Task: estimate the HSE06 result for BeInAl2SiN5 (space group Cc).
Answer: theoretical min. direct gap 4.54 eV, D_calc 4.43 g/cm3 and decomposition energy (negative if stable) 89 meV atom⁻¹

Q: What does HSE06 give for LaTcO2N (space group Pna21)?
A: The theoretical min. direct gap is 1.65 eV and the D_calc is 7.52 g/cm3.

Q: What does HSE06 give for AlSi5B23 (space group Cm)?
A: The theoretical min. direct gap is 1.99 eV.

Q: What does HSE06 give for VO2 (space group Fd-3m)?
A: The theoretical min. direct gap is 1.24 eV, the D_calc is 2.05 g/cm3 and the decomposition energy (negative if stable) is 84 meV atom⁻¹.
Experiment gives VO2 (P21/c) a density of 4.68 g/cm³.

Task: estimate the HSE06 result for the zinc manganese selenide ZnMnSe2 (space group Pmn21).
Answer: theoretical min. direct gap 2.52 eV, D_calc 4.72 g/cm3 and decomposition energy (negative if stable) 10 meV atom⁻¹
In the lab, Zn0.5Mn0.5Se (alloy, wurtzite, P63mc) shows a density of 4.7869 g/cm³ (X-ray density, X-ray diffraction).

Task: estimate the r²SCAN result for the copper indium oxide Cu3InO3 (space group P63/mmc).
Answer: theoretical min. direct gap 0.55 eV

Q: What does r2SCAN+U+rVV10 give for Mn2SnSiO6 (space group I41/acd)?
A: The theoretical min. direct gap is 2.25 eV.

Q: What does r2SCANh give for the lead tantalum oxide PbTa4O11 (space group R32)?
A: The theoretical min. direct gap is 4.49 eV, the theoretical SOC-corrected band gap is 4.37 eV, the D_calc is 8.90 g/cm3 and the decomposition energy (negative if stable) is -9 meV atom⁻¹.
Experiment gives PbTa4O11 (R3) a band gap of 3.8 eV (powder).

Q: What does r2SCAN+rVV10 give for Sb2B4O8(C2O4) (space group C2/c)?
A: The theoretical min. direct gap is 3.32 eV.

Q: What does r2SCAN+rVV10 give for MgZnNiPtS4 (space group P-1)?
A: The theoretical min. direct gap is 0.57 eV.

Q: What does r2SCAN+rVV10 give for the silver gallium tin oxide Ag3GaSnO5 (space group P31m)?
A: The theoretical min. direct gap is 0.51 eV.

Task: estimate the HSE06 result for the barium mercury indium telluride BaHgIn2Te4 (space group P4/nbm).
Answer: theoretical min. direct gap 0.50 eV

Task: estimate the HSE06 result for the manganese chromium telluride Mn2CrTe3 (space group Ibam).
Answer: theoretical min. direct gap 2.35 eV

Q: What does r2SCAN+rVV10 give for Zn2GaO3(NO3) (space group Ima2)?
A: The theoretical min. direct gap is 2.94 eV.

Q: What does r²SCAN give for Y2Ge3N6 (space group Fdd2)?
A: The theoretical min. direct gap is 3.11 eV.

Q: What does HSE06 give for K6Ag6BrF23 (space group Cm)?
A: The theoretical min. direct gap is 2.40 eV and the theoretical SOC-corrected band gap is 2.37 eV.

Q: What does r2SCAN+U give for the titanium niobium oxide TiNb2O5 (space group R-3)?
A: The theoretical min. direct gap is 0.16 eV.

Q: What does HSE06 give for K3Mg2Mn4Zn6P9 (space group C2/m)?
A: The theoretical min. direct gap is 1.05 eV.

Q: What does HSE06 give for MgBe8C3N2 (space group P-3m1)?
A: The theoretical min. direct gap is 4.69 eV.

Q: What does HSE06 give for the gold chromium sulfide AuCrS2 (space group P63/mmc)?
A: The theoretical min. direct gap is 2.63 eV.

Q: What does HSE06 give for Fe4AlGeO8 (space group R3)?
A: The theoretical min. direct gap is 1.51 eV.

Task: estimate the r²SCAN result for the magnesium tantalum oxide Mg2TaO4 (space group Pnnm).
Answer: theoretical min. direct gap 0.95 eV

Task: estimate the HSE06 result for MgVSiO4 (space group Imma).
Answer: theoretical min. direct gap 4.10 eV

Task: estimate the r2SCAN+U result for Be3AlCrVO8 (space group P21/m).
Answer: theoretical min. direct gap 1.59 eV

Q: What does r²SCAN give for ZnFe2GeN4 (space group I-4)?
A: The theoretical min. direct gap is 1.37 eV.

Task: estimate the HSE06 result for Sb2B9N9HBr3 (space group C2).
Answer: theoretical min. direct gap 1.59 eV

Q: What does HSE06 give for LiVMoO6 (space group Cm)?
A: The theoretical min. direct gap is 4.18 eV.

Q: What does HSE06 give for Al4GeO8 (space group P21/c)?
A: The theoretical min. direct gap is 5.89 eV, the D_calc is 4.58 g/cm3 and the decomposition energy (negative if stable) is 39 meV atom⁻¹.
When Al4GeO8 (phase not stated) is measured, the density is 3.63 g/cm³.

Task: estimate the r2SCAN+U result for the calcium nickel molybdenum oxide CaNiMoO6 (space group P312).
Answer: theoretical min. direct gap 2.03 eV

Q: What does HSE06 give for B46C13 (space group P1)?
A: The theoretical min. direct gap is 3.71 eV.

Task: estimate the r2SCAN+U result for the sodium copper nickel oxide NaCuNi3O8 (space group R-3m).
Answer: theoretical min. direct gap 1.14 eV

Task: estimate the r²SCAN result for the zirconium tin oxide ZrSn2O4 (space group I4/mmm).
Answer: theoretical min. direct gap 1.49 eV and theoretical SOC-corrected band gap 1.37 eV